Calculated properties

At the DFT (r2SCAN) level, S1 Si1 Ti1 (space group No. 129) shows a shear modulus of elasticity of 99 GPa and a Young's modulus (Y) of 239 GPa.

At the DFT (PBE) level, Ag1 Gd3 Mg5 (space group No. 189) shows a maximum magnetic moment on an individual atom of 7.15 Bohr magnetons, a spontaneous magnetization of 1.15 T, a spin polarization ratio at the Fermi energy (absolute value) of 43 % and an energy change from FM to the most stable non-FM ordering of 25.3 meV per magnetic atom.

Experimentally, Fe4O3(AsO4)2 (P-1) has a volume of 11.08 Å³/atom (diffraction). At the DFT (r2SCAN) level, angelellite (Fe4O3(AsO4)2) (space group P-1) shows an average volume per atom of 11.1 Å3/atom.

According to hybrid DFT (HSE06), TlLu(PO4)2 (space group C2/m) has a total magnetic moment per atom of 0.00 μB per atom.

According to DFT (PBE), Bi3 Br6 Y5 (space group No. 157) has an average volume per atom of 37.3 Å3/atom.

According to hybrid DFT (HSE06), Li1 S4 Tl1 Zn2 (space group No. 82) has a calculated E_g of 2.19 eV.

According to r2SCAN+rVV10, I6 K2 Ni1 (space group No. 128) has a formation energy per atom of -0.76 eV/atom.

According to DFT (r2SCAN), Eu1 Li2 N2 Nb1 O2 (space group No. 42) has a formation energy per atom of -1.86 eV/atom.

At the r2SCAN+U level, Cl5 Co1 Tl3 (space group No. 140) shows a maximum magnetic moment on an individual atom of 2.58 Bohr magnetons, a spontaneous magnetization of 0.00 T and an energy change from FM to the most stable non-FM ordering of -1 meV per magnetic atom.

At the r2SCAN+U level, Eu1 P4 Sr1 Th2 (space group No. 119) shows a valence energy difference E(3+) − E(2+) of 0.44 eV per ion and a relative volume decrease for the 2+ → 3+ valence transition of 4.5 %.

According to DFT (r2SCAN), Ba3Ga4O9 (space group C2) has a total magnetic moment per atom of 0.00 μB per atom.

Experimentally, As1 Li1 Mn1 (P4/nmm) has a volume of 18.72 Å³/atom (diffraction). At the DFT (r2SCAN) level, As1 Li1 Mn1 (space group No. 131) shows an average volume per atom of 17.8 Å3/atom.

According to hybrid DFT (HSE06), orthorhombic BeSiN2 (space group No. 33) has a calculated E_g of 6.50 eV.

According to r2SCAN+U, B3 Fe1 O6 (space group No. 2) has a density of 2.90 g/cc and an energy relative to competing phases of 80 meV/atom.

At the r2SCAN+rVV10 level, Au1 Cl6 Cs2 Sb1 (space group No. 225) shows a calculated E_g of 0.35 eV.

At the G0W0 with the Wannier-Mott model (from r2SCAN) level, K2AgAuCl6 (space group C2/m) shows a lowest direct exciton energy (G0W0+BSE) of 0.99 eV.

At the r2SCAN+rVV10 level, Ga2SeS (space group P63mc) shows a total magnetic moment per atom of 0.00 μB per atom.

When CdCO3 (R-3c) is measured, the formation enthalpy is -750.6 kJ/mol (otavite, 298 K). At the PBE0 level, otavite (CdCO3) (space group R-3c) shows a formation energy per atom of -1.43 eV/atom.

According to DFT (PBE), B4 Os4 Pr1 (space group No. 137) (remark: 4f moments left out) has a total magnetic moment per atom of 0.00 μB per atom.

At the r2SCAN+D4 level, Bi1 Cl2 F1 (space group No. 62) shows a density of 5.53 g/cc and an energy relative to competing phases of 15 meV/atom.

At the PET-MAD corrected by r2SCAN level, beta-B2O3 (space group Cmc21) (temperature: 1200) shows a linear thermal expansivity α averaged over 300–1200 K in molecular dynamics with a DFT-corrected ML force field of 9.4 ×10⁻⁶ K⁻¹, an α_max − α_min among the a, b and c axes (300 K to 1200 K, MD, DFT-corrected potential) of 6.0 ×10⁻⁶ K⁻¹ and a magnitude of the average coefficient of linear thermal expansion between 300 and 1200 K of 9.4 ×10⁻⁶ K⁻¹.

According to r2SCAN+U, Sr5Ni3O12 (space group P-1) has a formation energy per atom of -1.92 eV/atom.

According to r2SCAN0, F6 Li1 P1 (space group No. 148) has a total magnetic moment per atom of 0.00 μB per atom.

According to DFT (PBE), Al1 F6 Na3 (space group No. 14) has a total magnetic moment per atom of 0.00 μB per atom.

According to DFT (r2SCAN), Ti2NbZnAl6 (space group Cmmm) (no spin) has an average volume per atom of 15.6 Å3/atom.

At the DFT (r2SCAN) level, B6 Mg2 Nb1 (space group No. 191) (without spin polarization) shows an average volume per atom of 9.5 Å3/atom.

At the DFT (PBE) level, RbLuBr4 (space group I41/a) shows a formation energy per atom of -1.77 eV/atom.

According to r2SCANh, Cs1 F3 Fe1 (space group No. 15) has a r²SCANh bandgap E_g of 2.28 eV and an offset of the lowest direct bandgap above the fundamental bandgap with the r2SCANh hybrid functional of 0.01 eV.

Experimentally, MnTiO3 (R-3) has a formation enthalpy of -1355.6 kJ/mol (298 K). According to DFT (PBE), pyrophanite (MnTiO3) (space group No. 148) has a formation energy per atom of -2.40 eV/atom.

According to DFT (PBE), Gd1 K1 O2 (space group No. 166) has a calculated E_g of 3.35 eV.

According to DFT (r2SCAN), CuMnSbO6 (space group C2/m) has a maximum magnetic moment on an individual atom of 2.43 Bohr magnetons, a spontaneous magnetization of 0.00 T and an energy change from FM to the most stable non-FM ordering of -48 meV per magnetic atom.

According to hybrid DFT (HSE06), Cl1 O2 Tl1 (space group No. 113) has a calculated min. direct gap of 3.49 eV.